compound	symmetry	system	method	remark	result	expt.
Zn2HgSSe2(100) surface	I-4m2, tetragonal	4.0 Å thin film	r²SCAN	-	electron affinity (EA) 3.54 eV	-
fct PtCo	-	gold substitutional on cobalt, 1/16 substitution	MACE-MPA-0 (machine-learned potential)	-	substitutional energy 0.74 eV	-
YBaBSe4	P21/m, monoclinic	lanthanum substitutional on barium, 1/8 substitution	AM05	doubtful: it includes the strain energy of another functional's geometry	substitutional energy 1.54 eV	-
gallium(III) sulfide	I41md, tetragonal	-	r²SCAN	-	volume per atom 24.4 A^3/atom	Ga2S3 (Cc): volume 21.34 Å³/atom (294 K, diffraction)
NbTaTi2C4	Pmm2, orthorhombic	nitrogen substitutional on carbon (site 4 of 4), 1/16 substitution	r2SCAN+SOC	-	electronic density of states near the Fermi level (within about 0.4 eV) 0.284 states/eV per atom	-
MoTi4HfN6	C2/m, monoclinic	neutral oxygen in an interstitial position, pure-element reservoirs, 36-atom supercell	BEEF-vdW	doubtful: it includes the strain energy of another functional's geometry	formation enthalpy 1.27 eV	-
ZnCd2Se3	Imm2, orthorhombic	-	GGA-PBEsol	-	ΔHf -0.60 eV atom⁻¹	-
SnSi8C	Cm	neutral Si vacancy (site 7 of 8), 30-atom cell	HSE	-	electronic density of states near the Fermi level (within about 0.4 eV) 0.261 states/eV per atom	-
Cr3Si-type triniobium aluminide	-	-	vdW-DF-C09	-	electronic density of states near the Fermi level (within about 0.4 eV) 1.289 states/eV per atom	-
Al2ZnPd4La	R-3m, rhombohedral	-	r²SCAN	-	unit-cell edge length a 4.269 Å; unit-cell parameter c 26.73 Å	-
ordered InTe0.5S0.5	-	isolated sheet	rev-vdW-DF2	doubtful	electron affinity (EA) 4.97 eV	-
GaInCo4Fe2	P4/mmm, tetragonal	-	r²SCAN	-	density 9.007 g/cc; average nearest-neighbor distance 2.492 Å; average distance from Ga to its 8 nearest neighbors 2.468 Å; average distance from In to its 8 nearest neighbors 2.566 Å	-
strontium orthosilicate(001) surface	Fddd, orthorhombic	6.4 Å thin film	mTASK	doubtful: the result may have an error that comes from the set-up or the analysis	theoretical energy band gap 5.69 eV	-
HfScP2(10-10) surface	R-3m, rhombohedral	5.3 Å thin film	HSE	doubtful: it includes the strain energy of another functional's geometry	specific surface energy 2.10 J/m²	-
AuSb	Pnma	(001) surface, 11.2 Å film	GGA-PBEsol	-	electronic density of states near the Fermi level (within about 0.4 eV) 0.478 states/eV per atom	-
K3InBr4	I4/mmm	-	LDA	-	K0 24 GPa	-